* PdAgCuSb (space group No. 156): PET-OMAD-S (machine-learned potential) formation energy 0.11 eV/atom
* CoTa2 (space group No. 225): SCAN formation energy 0.25 eV/atom
* YAlN2 (space group R-3m): GGA-PBEsol formation energy -1.40 eV/atom
* Na2TaNbO6 (space group No. 25): MACE-MPA-0 (machine-learned potential) formation energy -2.68 eV/atom
* ordered Cu2P0.5As0.5 (space group No. 99): MACE-MPA-0 (machine-learned potential) formation energy 0.02 eV/atom
* La7Rh3 (space group No. 186): PET-OMat-S (machine-learned potential) formation energy -0.53 eV/atom
* iron(III) arsenate (FeAsO4) (space group No. 63): GGA-PBEsol (remark: doubtful: it includes the strain energy of another functional's geometry) formation energy -1.16 eV/atom; vs measured: FeAsO4 (P21/c): formation enthalpy = -899 kJ/mol, or -1.553 eV/atom (298.15 K, calorimetry)
* Sr2HfRuO6 (space group P4/mcc): MACE-MPA-0 (machine-learned potential) formation energy -2.72 eV/atom